{"compound": "cubic Np3Se4", "space_group": "No. 220", "system": "+2.4% [001] uniaxial strain", "method": "PBEsol", "net magnetic moment μ [μB/atom]": 1.86}
{"compound": "hexagonal CaNi3Si2", "space_group": "No. 191", "method": "PET-OMat-S (machine-learned potential)", "bulk modulus [GPa]": 126}
{"compound": "MnTe2", "space_group": "R-3m", "method": "HSE06", "theoretical band gap Eg [eV]": 0.00}
{"compound": "rhombohedral CuMnS2", "space_group": "No. 166", "method": "PBEsol", "E_f [eV per atom]": -0.41}
{"compound": "rhombohedral BiLi2O6Ta", "space_group": "No. 146", "method": "HSE06", "absorption edge at α = 10 μm⁻¹ [eV]": 3.572, "R(589 nm) [%]": 15.67, "refractive index n (λ = 589 nm)": 2.310, "absorption index k at 589 nm": 0.000, "refractive index n (λ = 193 nm)": 2.694, "absorption index k at 193 nm": 0.528}
{"compound": "rhombohedral GePt4Te5", "space_group": "No. 166", "system": "under biaxial strain of +2.4% in the (11-20) plane", "method": "PET-OMat-S (machine-learned potential)", "E_strain [meV atom⁻¹]": 9.257, "average in-plane stress (tensile positive) [GPa]": 2.615}
{"compound": "tetragonal Al4CoNiRu2", "space_group": "No. 99", "method": "TM", "atomic volume [Å^3/atom]": 12.4}
{"compound": "tetragonal AlMn3Ta2", "space_group": "No. 123", "system": "-3.6% biaxial (110) strain at constant perpendicular cell length", "method": "PBEsol", "net magnetic moment μ [μB/atom]": 0.25}
{"compound": "beta-plumbous oxide", "space_group": "No. 57", "system": "under biaxial strain of +3.6% in the (100) plane", "method": "DD-RSH-CAM", "theoretical Eg (direct) [eV]": 3.659, "measured": "unstrained PbO (P4/nmm): smallest direct gap 2.84 eV (300 K, optical absorption)"}
{"compound": "cubic Co2MgZr", "space_group": "No. 225", "system": "under biaxial strain of +1.5% in the (110) plane", "method": "OFR2", "electronic DOS in a window of about ±0.2 eV centered on the Fermi energy [states/eV per atom]": 0.375, "Fermi-surface average of vF [10⁵ m/s]": 3.143}
{"compound": "orthorhombic CdHg2MgSe4", "space_group": "No. 38", "method": "TM", "theoretical band gap Eg [eV]": 0.37}
{"compound": "monoclinic AgCuSe6", "space_group": "No. 12", "system": "under biaxial strain of +2% in the (100) plane", "method": "vdW-DF2", "electronic DOS in a window of about ±0.2 eV centered on the Fermi energy [states/eV per atom]": 0.347}
{"compound": "Sn2Mg2SSe3", "space_group": "P3m1", "method": "HSE06", "atomic volume [Å^3/atom]": 30.6}
{"compound": "monoclinic S4Te2Zr3", "space_group": "No. 12", "method": "optB88-vdW", "electronic DOS in a window of about ±0.2 eV centered on the Fermi energy [states/eV per atom]": 0.177}
{"compound": "rhombohedral Mn3Se6V", "space_group": "No. 148", "method": "HSE06", "theoretical band gap Eg [eV]": 0.00}
{"compound": "PbCu3InS4", "space_group": "Ama2", "method": "HSE06", "theoretical band gap Eg [eV]": 1.80}
{"compound": "ReO3-type tungstic oxide", "method": "TPSS", "remark": "doubtful: it includes the strain energy of another functional's geometry", "energy difference ΔE with respect to the P21/c phase [meV atom⁻¹]": 24.03}
{"compound": "hexagonal Pd3V", "space_group": "No. 194", "method": "r2SCAN", "E_f [eV per atom]": -0.28}
{"compound": "rhombohedral N2O2Pt", "space_group": "No. 166", "method": "rev-vdW-DF2", "theoretical Eg (direct) [eV]": 2.147}
{"compound": "orthorhombic As3BiY4", "space_group": "No. 65", "system": "with the lattice vectors of Y4Sb3Bi", "method": "PBEsol", "electronic DOS in a window of about ±0.2 eV centered on the Fermi energy [states/eV per atom]": 0.125}
{"compound": "Hf4BP3", "space_group": "Pm-3m", "system": "at 4.5 GPa", "method": "PET-OMAD-S (machine-learned potential)", "atomic volume [Å^3/atom]": 16.0}
{"compound": "monoclinic Cd2S3Zn", "space_group": "No. 9", "method": "PBEsol+D3", "theoretical band gap Eg [eV]": 1.28}
{"compound": "tetragonal Al2TlZr", "space_group": "No. 123", "method": "HSE06", "bulk modulus [GPa]": 91}
{"compound": "trigonal Mo2S2Se2Te2W", "space_group": "No. 156", "system": "under biaxial strain of -3% in the (0001) plane", "method": "r2SCAN+D3(BJ)", "remark": "doubtful: the gap is so narrow that the bands may be crossed or inverted", "theoretical band gap Eg [eV]": 0.04}
{"compound": "orthorhombic Hg4Se4TeZn", "space_group": "No. 44", "system": "under biaxial strain of +1% in the (001) plane", "method": "r2SCAN", "E_strain [meV atom⁻¹]": 0.757, "average in-plane stress (tensile positive) [GPa]": 0.420}
{"compound": "hexagonal manganese monoselenide", "space_group": "No. 194", "system": "↑↓↑↓ spin order", "method": "r2SCAN", "remark": "doubtful: it relaxed to a cell whose proportions differ from the given one's by over 8%", "largest on-site spin moment [μB]": 4.384, "ΔE vs. the calculation with initially parallel spins [meV per Mn atom]": -161.2}
{"compound": "trigonal ordered ZrS0.2Se1.8", "space_group": "No. 156", "system": "4.5 GPa", "method": "HSE06+D3", "lattice parameter along the a axis [Å]": 3.680, "cell length c [Å]": 29.06, "mass density [g/cm^3]": 5.840, "mean nearest-neighbour distance [Å]": 2.636, "smallest first-neighbour distance of selenium [Å]": 2.650, "distance from selenium to the furthest atom in its first coordination sphere [Å]": 2.664}
{"compound": "Mg4Pd3Cu", "space_group": "Cmmm", "method": "optPBE-vdW", "remark": "doubtful: it includes the strain energy of another functional's geometry", "E_f [eV per atom]": -0.59}
{"compound": "tetragonal dialuminum tritelluride", "space_group": "No. 109", "system": "with the lattice vectors of Ga2Te3", "method": "PBEsol", "theoretical band gap Eg [eV]": 1.54, "measured": "unstrained Al2Te3 (phase not stated): band gap 2.4 eV"}
{"compound": "L12 Co3Ti", "space_group": "No. 221", "system": "+0.75% [111] uniaxial strain", "method": "LDA", "theoretical band gap Eg [eV]": 0.00}
{"compound": "platinic oxide", "system": "sheet", "method": "optB88-vdW", "theoretical band gap Eg [eV]": 1.66}
{"compound": "Ti2SSeTe2", "space_group": "R3m", "method": "PBEsol+SOC", "electronic DOS in a window of about ±0.2 eV centered on the Fermi energy [states/eV per atom]": 0.488}